Hf₂S₅SnTe (P1); rVV10; V/N: 25.3 Å³/atom
Ni₃Rh (Pm3̄m); r2SCAN; V/N: 11.5 Å³/atom
As₈B₂Ga₅In (R3m); GFN1-xTB (tight binding); V/N: 21.3 Å³/atom
CdMg₃S₃Se (R3m); r2SCAN; V/N: 24.2 Å³/atom
H₆Li₂MgZn (R3), under 12 GPa; N12; V/N: 7.1 Å³/atom
AuIn5 (P4/mmm); PET-OMat-S (machine-learned potential); V/N: 25.8 Å³/atom
Cu₄HfHg (F4̄3m); r2SCAN; V/N: 14.1 Å³/atom
GeNi₂SbY (Fmm2); PBEsol; V/N: 17.2 Å³/atom
cesium hexafluoroaurate(V) (CsAuF₆) (R3̄), (101̄0) biaxial strain, ε = -3%; r2SCAN; V/N: 17.1 Å³/atom
BCl3 (P63/m), at 3 GPa; vdW-DF3-opt2; V/N: 20.3 Å³/atom [experiment: BCl3 (P63/m) at ambient pressure: volume = 26.21 Å³/atom (diffraction)]
scandium orthoniobate (ScNbO₄) (Pnc2); r2SCAN; V/N: 11.7 Å³/atom
Hg₃S₂SnTe₂ (P3m1), under 6 GPa; r2SCAN+SOC; V/N: 28.3 Å³/atom
NaYO2 (P63/mmc), -2% uniaxial strain along [11-20]; r2SCAN+SOC; V/N: 13.8 Å³/atom [experiment: unstrained NaYO2 (C2/c): volume = 13.62 Å³/atom (diffraction)]
Ba₄SeTe₃ (Pmmm), (001) biaxial strain, ε = -1.6%; r2SCAN; V/N: 41.4 Å³/atom
HfRu₂Ti (Fm3̄m); HSE06; V/N: 15.6 Å³/atom
Pb₄S₃Te (Amm2); r2SCAN; V/N: 29.0 Å³/atom
InN₂Sc (R3̄m); r2SCAN; V/N: 12.1 Å³/atom
C₂GeSi (P4̄m2), (001) biaxial strain, ε = +1%; MACE-MPA-0 (machine-learned potential); V/N: 11.6 Å³/atom
LaIr3Pt2 (P6/mmm); PBEsol+U; V/N: 17.7 Å³/atom
Sr2GaSi (Amm2); PET-OMAD-S (machine-learned potential); V/N: 28.3 Å³/atom
NiAs-type baria, uniaxial [11̄00] strain of -2.4%; B3LYP; V/N: 21.1 Å³/atom
AlAuS₂ (I4̄2d); mBEEF; V/N: 20.6 Å³/atom
Sc2Ru3Ga (Cmmm); r2SCAN; V/N: 15.3 Å³/atom
As₂BaO₈Zr (P3̄); LDA; V/N: 15.0 Å³/atom